Ti5Zn2Al (space group I4/mmm) by PET-MAD-S 1.6 (machine-learned potential) → ΔH_f -0.27 eV atom⁻¹
ZnBr2 (space group I-42d) by DFT-r2SCAN → ΔH_f -1.16 eV atom⁻¹; vs observed: ZnBr2 (I41/acd): formation enthalpy = -328.65 kJ/mol (298.15 K)
AgCu2 (space group I4/mmm) by mBEEF (remark: doubtful: it includes the strain energy of another functional's geometry) → ΔH_f 0.08 eV atom⁻¹
Ta2GaC (space group R3m) by SevenNet-0 (machine-learned potential) → ΔH_f -0.54 eV atom⁻¹
C15 Ir2La by r2SCAN+rVV10 → ΔH_f -0.77 eV atom⁻¹
GaAlSeS (space group P-3m1) by r2SCAN+D3(BJ) → ΔH_f -0.82 eV atom⁻¹
LiPF6 (space group Fm-3m) by DFT-r2SCAN → ΔH_f -2.95 eV atom⁻¹; vs observed: LiPF6 (R-3): formation enthalpy = -2296 kJ/mol (298.15 K)
TiAgCuMgS4 (space group I-4) by DFT-r2SCAN → ΔH_f -1.04 eV atom⁻¹
ZrY2P3 (space group I4/mmm) by DFT-HSE06 (remark: doubtful: it includes the strain energy of another functional's geometry) → ΔH_f -1.72 eV atom⁻¹
AuCsS2 (space group P4/mbm) by DFT-HSE06 → ΔH_f -0.61 eV atom⁻¹
Sb4P2TeS3 (space group Cm) by r2SCAN+D3(BJ) → ΔH_f -0.17 eV atom⁻¹
BaPdAg2Ga4 (space group R-3m) by DFT-HSE06 (remark: doubtful: it includes the strain energy of another functional's geometry) → ΔH_f -0.35 eV atom⁻¹